Calculations on the (111) facet of Ba<sub>2</sub>Sr<sub>2</sub>MnFeTaWO<sub>12</sub> (P-4) with r2SCAN yield an E<sub>surf</sub> of 1.14 J/m^2.
With r2SCAN, we obtain for LaSc3Si3 (Immm) a formation enthalpy of -0.66 eV atom⁻¹.
Calculations on RhVTe<sub>2</sub> (P2<sub>1</sub>/m) with r2SCAN+rVV10 yield a volume per atom of 20.9 Å3/atom.
Calculations on CuMnOSe (P4/nmm) with r2SCAN+rVV10 yield a formation enthalpy of -1.05 eV atom⁻¹.
Calculations on heazlewoodite-type Ni<sub>3</sub>Se<sub>2</sub> with r2SCAN yield a formation enthalpy of -0.29 eV atom⁻¹. Experiment gives Ni3Se2 (R32) a formation enthalpy of -179.5 kJ/mol, or -0.3721 eV/atom (298.15 K, direct reaction calorimetry).
With r2SCAN+U, we obtain for CuCoO<sub>2</sub> (C2/m) a maximum local moment m<sub>max</sub> of 2.55 Bohr magnetons and an energy gain of the FM state over the most stable alternative spin configuration of -92.3 meV per magnetic atom.
With r2SCAN, we obtain for Mn2Co12P7 (P-6) a formation enthalpy of -0.51 eV atom⁻¹.
Calculations on BeSi<sub>2</sub>O<sub>5</sub> (Aem2) with HSE06 yield a theoretical smallest direct gap of 8.05 eV.
Calculations on CuNiFeKrS<sub>4</sub> (C2/m) with r2SCAN+rVV10 yield a volume per atom of 19.8 Å3/atom.
With HSE06+D3, we obtain for w-BN a theoretical smallest direct gap of 10.08 eV, a density ρ of 3.58 g cm⁻³ and an E<sub>hull</sub> (compound itself excluded from the hull) of 19 meV/atom. Experimentally, BN (P63mc) has a density of 3.48 g/cm³ (wurtzite, 300 K). Experimentally, BN (hexagonal (layered), P63/mmc) has a smallest direct gap of 6.42 eV (film, 300 K, photocurrent excitation spectroscopy).
Calculations on Ba2Cu2Se3 (C2) with r2SCAN yield a volume per atom of 30.7 Å3/atom.
Calculations on FeCo<sub>2</sub>Zn (Fm-3m) with r2SCAN yield a maximum local moment m<sub>max</sub> of 2.89 Bohr magnetons, a μ<sub>0M</sub> of 1.42 T, an unsigned degree of spin polarisation at E<sub>F</sub> of 65 % and an energy gain of the FM state over the most stable alternative spin configuration of 106 meV per magnetic atom.
With r2SCAN+rVV10, we obtain for VCo (Pm-3m) a magnetization M of 0.98 Bohr magnetons per atom.
Calculations on NaTlRhMo<sub>2</sub>O<sub>3</sub>(PO<sub>4</sub>)<sub>3</sub> (Pmmn) with r2SCAN+U yield a maximum local moment m<sub>max</sub> of 0.44 Bohr magnetons, a μ<sub>0M</sub> of 0.00 T and an energy gain of the FM state over the most stable alternative spin configuration of -80.7 meV per magnetic atom.
With HSE06, we obtain for Ta<sub>2</sub>O<sub>3</sub> (R-3) a theoretical smallest direct gap of 1.05 eV.
Calculations on the (001) surface of TaNb4Fe4As4 (I4/m) with r2SCAN yield an E<sub>surf</sub> of 1.95 J/m^2.
With r2SCAN, we obtain for ZnBeWMoN4 (Pm) a volume per atom of 9.7 Å3/atom.
With r2SCAN+rVV10, we obtain for NbCo<sub>3</sub>P<sub>2</sub> (I4/mmm) a magnetization M of 0.00 Bohr magnetons per atom.
Calculations on the (120) facet of Na<sub>4</sub>CdOF<sub>4</sub> (P4<sub>2</sub>/m) with r2SCAN yield an E<sub>surf</sub> of 0.38 J/m^2.
Calculations on NbCu<sub>4</sub> (Immm) with r2SCAN yield a formation enthalpy of 0.04 eV atom⁻¹.
With r2SCAN+rVV10, we obtain for TaVSbTe<sub>6</sub> (P-1) a formation enthalpy of -0.32 eV atom⁻¹.
With spin-polarised G₀W₀@r2SCAN, we obtain for NaCa<sub>3</sub>RuO<sub>6</sub> (R-3c) (start: r²SCAN) a lowest empty d level relative to the conduction band minimum (G0W0 on top of r²SCAN) of 0.00 eV.
Calculations on SnWO5 (Pnna) with r2SCAN+rVV10 yield a formation enthalpy of -2.06 eV atom⁻¹.
Calculations on PbHg<sub>2</sub>Se<sub>2</sub> (C2/m) with r2SCAN+rVV10 yield a magnetization M of 0.00 Bohr magnetons per atom.